Within rev-vdW-DF2, a sheet of Ge2SeTe (space group Pmc21, no. 26) (2-layer) (remark: doubtful: the cells may differ in a second way, such as a distortion that only some of them made, so their differences needn't come from the stated change) is found to have an ionization energy of 4.39 eV. Cu3AgO2(110) (space group Cmce, no. 64) (8.7 Å thick) was studied in LDA, where its surface energy equals 1.12 J/m². Within LDA, the (010) surface of Al2InGaTe3Se (space group Immm) (8.8 Å film) is found to have a density of states within about 0.2 eV of the Fermi level of 0.438 states/eV per atom. Within r2SCAN, PbAg3 (space group Fm-3m, no. 225) (remark: doubtful: the cell and its end members may not have kept one structure) is found to have an energy of mixing from Pb and Ag in the Im-3m structure of 63.07 meV/atom. Al2PAs(100) (space group P-4m2, no. 115) (9.9 Å thick) was studied in LDA (remark: doubtful: it includes the strain energy of another functional's geometry), where its surface energy equals 1.00 J/m². Within WC, the point defect W_Zr (site 2 of 2) in TiZr2HfN4 (space group P2/m, no. 10) (25% W-doped, biaxial ε_∥ = +1.2% in (001) (parent hex. {0001})) is found to have a density of states within about 0.4 eV of the Fermi level of 0.391 states/eV per atom. Within PBEsol, a sheet of SnGeTe3Se is found to have a formation energy of 0.00 eV per atom. Within PBEsol, Ga substituting for Sn in Sn2CSi (space group P-4m2) (1 in 16) is found to have a substitution energy of -0.22 eV. Within PBEsol, GaAl3P4 (space group P-43m, no. 215) is found to have a volume of 20.4 Å³ per atom. Within PBEsol, TiHfGe2Si2(100) (space group C2, no. 5) (8.7 Å thick) is found to have a density of states within about 0.2 eV of the Fermi level of 0.483 states/eV per atom. In2AgRbBr8 (space group P-1, no. 2) was studied in r2SCAN, where its electron effective mass equals 0.41 electron masses. Within PBEsol, zinc blende SiGe(110) (film thickness: 15.7 Å, termination: H) is found to have a distance between the film's outermost nuclei other than H of 13.69 Å and a shortest distance between two atoms other than H of 2.389 Å. SnIrO4(100) (space group Cmmm, no. 65) (6.6 Å thick) was studied in SevenNet-l3i5 (machine-learned potential), where its surface energy equals 1.22 J/m². The (11-20) surface of NiFe (space group P-6m2) (4.9 Å film) was studied in PBEsol, where its density of states within about 0.2 eV of the Fermi level equals 1.065 states/eV per atom, its spin polarisation near the Fermi level equals -59.65 % and its largest spin moment on one atom equals 2.932 μB. GaAlCu2O4(11-20) (space group P-3m1, no. 164) (4.4 Å thick) was studied in PET-OMat-S+D3(BJ) (machine-learned potential), where its surface energy equals 1.54 J/m². Within PBE0@PBE, the point defect C_N (site 4 of 4) in alpha-silicon nitride (1 out of 16) (remark: doubtful) is found to have a calculated widest gap near the Fermi level of 3.288 eV. Experimentally, undoped Si3N4 (P31c) has an optical gap of 5.6 eV (powder, diffuse reflectance edge). Sb4Se3STe2 (space group Pm) was studied in HSE06 (remark: doubtful: it includes the strain energy of another functional's geometry), where its energy of mixing from Sb2Se2Te and Sb2S2Te in the R-3m structure equals -1.314 meV/atom. The point defect Na_Sr in SrLi2 (space group Fd-3m, no. 227) (1 out of 16) was studied in r2SCAN (remark: doubtful: it includes the strain energy of another functional's geometry), where its substitution energy equals 0.07 eV. The point defect Li_Hg in ZnHg2Te3 (space group C2, no. 5) (1 out of 8) was studied in PET-OMat-S+D3(BJ) (machine-learned potential), where its substitution energy equals -1.02 eV. Within HSEsol, a (0001) film of ScCd3 (about 10 Å thick) (remark: doubtful: this k-mesh is coarse for a metal) is found to have a work function of 4.15 eV. TiCo (space group Pm-3m, no. 221) was studied in PBEsol (remark: doubtful), where its magnetic moment equals 0.30 μB per atom. Within PBEsol, the (010) surface of BiSeI (space group Pnma) (4.2 Å film) is found to have an electron affinity of 4.22 eV. When BiSeI (Pnma) is measured, the electron affinity is 4.1 eV (film, UPS ionisation energy minus the measured optical gap). Within LDA, MoP (molybdenum phosphide) (space group P-6m2, no. 187) (remark: doubtful: it includes the strain energy of another functional's geometry) is found to have a formation energy of -0.76 eV per atom. MoSn2S6 (space group C2/m) was studied in r2SCAN+rVV10, where its density of states within about 0.2 eV of the Fermi level equals 0.288 states/eV per atom, its spin polarisation near the Fermi level equals 43.46 % and its largest spin moment on one atom equals 1.299 μB.